formula; space group; case; experimental value; functional; remark; result
CsAlCl4; #62; Te(Cl) (site 1 of 3), substitution level 1/32; -; GGA-PBEsol; -; "calculated widest gap near the Fermi level 2.908 eV; calculated gap between filled and empty levels 0.496 eV"
KCN6O2; #2; B(C), substitution level 1/4; -; HSE06; -; "calculated widest gap near the Fermi level 2.389 eV; calculated gap between filled and empty levels 1.646 eV; net spin moment of the cell 1 μB; largest spin moment on one atom 0.185 μB"
Ga5Al3P8; Cm; S substituting for P (site 4 of 8), 1 in 16; -; AM05; -; "calculated widest gap near the Fermi level 1.195 eV; calculated gap between filled and empty levels 0.000 eV"
LN-type ZnSnO3; -; Ca(Sn), substitution level 1/8; undoped ZnSnO3 (R3c): band gap 3.4 eV; r²SCAN; -; "calculated widest gap near the Fermi level 1.972 eV; calculated gap between filled and empty levels 0.000 eV"
Sr3SiO5; #140; -; -; CAM-B3LYP; -; "calculated widest gap near the Fermi level 8.766 eV; calculated gap between filled and empty levels 8.766 eV"
monoclinic Ag2CO3; -; -; band gap 2.36 eV (monoclinic, powder, UV-vis diffuse reflectance); HSE12s; -; "calculated widest gap near the Fermi level 2.114 eV; calculated gap between filled and empty levels 2.114 eV"
Bi2Al4O9; Pbam; Cr substituting for Bi, 1 in 4; -; r²SCAN; -; "calculated widest gap near the Fermi level 2.126 eV; calculated gap between filled and empty levels 2.126 eV"
CaCoF5; #15; -; -; HSE06; not the ground state; "calculated widest gap near the Fermi level 4.012 eV; calculated gap between filled and empty levels 4.012 eV; largest spin moment on one atom 3.322 μB"
periclase (MgO); -; Lu(Mg), substitution level 1/27; undoped MgO (Fm-3m): band gap 7.8 eV; HSE06; -; "calculated widest gap near the Fermi level 6.032 eV; calculated gap between filled and empty levels 0.000 eV"
Hf3SSe2Te3; -; ultrathin sheet; -; r²SCAN; -; "calculated widest gap near the Fermi level 0.296 eV; calculated gap between filled and empty levels 0.296 eV"
Ge5Si; P-6m2; Sn substituting for Si, 1 in 8; -; PBE0-1/3; -; "calculated widest gap near the Fermi level 1.712 eV; calculated gap between filled and empty levels 1.712 eV"
Cd6STe5; #21; -; -; WC; -; "calculated widest gap near the Fermi level 0.488 eV; calculated gap between filled and empty levels 0.488 eV"
SrMgZn2F8; #65; Ga(Zn), substitution level 1/8; -; AM05; -; "calculated widest gap near the Fermi level 4.313 eV; calculated gap between filled and empty levels 0.000 eV"
Ga5Al3As7Sb; Pm; Sn substituting for Al (site 1 of 3), 1 in 6; -; r2SCAN+SOC; doubtful; calculated widest gap near the Fermi level 0.302 eV
W3MoSe7Te; #6; -; -; DD-r2SCANH; -; "calculated widest gap near the Fermi level 1.335 eV; calculated gap between filled and empty levels 1.335 eV"
Na2SO3; P-3; N substituting for O, 1 in 18; -; r²SCAN; -; "calculated widest gap near the Fermi level 3.371 eV; calculated gap between filled and empty levels 1.552 eV"
BaZnCO3F2; #176; -; -; evGW@r2SCAN; -; "calculated widest gap near the Fermi level 8.905 eV; calculated gap between filled and empty levels 8.905 eV"
HfV2O7; Pa-3; Lu substituting for Hf, 1 in 4; -; DD-RSH-CAM; doubtful: the run may have ended in a false, metastable or unconverged electronic or spin state; "calculated widest gap near the Fermi level 4.742 eV; calculated gap between filled and empty levels 0.000 eV"
K2Li2SeTe; P4mm; neutral Te-on-Se antisite, 48-atom cell; -; HSE06; -; "calculated widest gap near the Fermi level 3.279 eV; calculated gap between filled and empty levels 3.279 eV"
InAl5P6; C222; neutral P-on-Al antisite (site 2 of 3), 24-atom cell; -; SOGGA11-X; -; "calculated widest gap near the Fermi level 1.151 eV; calculated gap between filled and empty levels 0.000 eV; net spin moment of the cell 0.000 μB; largest spin moment on one atom 0.000 μB"
Ga2AlAs3; #146; -; -; PBE0-1/3; -; "calculated widest gap near the Fermi level 2.823 eV; calculated gap between filled and empty levels 2.823 eV"
Hg2PCl2; #12; Al(Hg) (next to 1 Cl and 1 P), substitution level 1/12; -; HSE06; -; "calculated widest gap near the Fermi level 2.609 eV; calculated gap between filled and empty levels 0.000 eV"
ScSb3Se4Te2; #1; V(Sb)⁰ (site 3 of 3), cell size N_atoms = 30; -; DD-r2SCANH; -; "calculated widest gap near the Fermi level 0.982 eV; net spin moment of the cell 1 μB; largest spin moment on one atom 0.232 μB"
cristobalite-like GeSe2; #122; Mg(Ge), doped with 25% magnesium; undoped GeSe2 (amorphous): optical gap 2.25 eV; r2SCANh; -; "calculated widest gap near the Fermi level 1.600 eV; calculated gap between filled and empty levels 1.600 eV"
Na3POS3; #36; N(O), substitution level 1/4; -; r²SCAN; doubtful; calculated widest gap near the Fermi level 2.063 eV
alpha-TeO2; #92; -; optical gap 3.75 eV (α); HSE06; -; "calculated widest gap near the Fermi level 4.165 eV; calculated gap between filled and empty levels 4.165 eV"
chalcopyrite AgInSe2; #122; P(Se), substitution level 1/20; undoped AgInSe2 (chalcopyrite, I-42d): band gap 1.24 eV (300 K); HSE06; -; "calculated widest gap near the Fermi level 0.794 eV; calculated gap between filled and empty levels 0.000 eV"
In5GaSe3S3; #1; In(i)⁰, cell size N_atoms = 36; -; vdW-DF3-opt2; -; "calculated widest gap near the Fermi level 0.664 eV; calculated gap between filled and empty levels 0.000 eV"
WMoS3Se; #44; V(S)⁰ (site 3 of 3), cell size N_atoms = 24; -; HSE06+D3(BJ); -; "calculated widest gap near the Fermi level 0.431 eV; calculated gap between filled and empty levels 0.431 eV"
orthorhombic ZnSiN2; #33; Mn(Si), substitution level 1/8; -; M05; -; "calculated widest gap near the Fermi level 2.612 eV; calculated gap between filled and empty levels 2.612 eV; net spin moment of the cell 3 μB; largest spin moment on one atom 2.967 μB"
Nb2O5; #12; Y(Nb), substitution level 1/8; undoped Nb2O5 (amorphous): band gap 3.4 eV; LC-ωPBE; -; "calculated widest gap near the Fermi level 10.27 eV; calculated gap between filled and empty levels 10.27 eV"
Ga4AlN3P2; #5; In(Ga) (4-fold site), substitution level 1/12; -; r2SCAN0; -; "calculated widest gap near the Fermi level 3.275 eV; calculated gap between filled and empty levels 3.275 eV"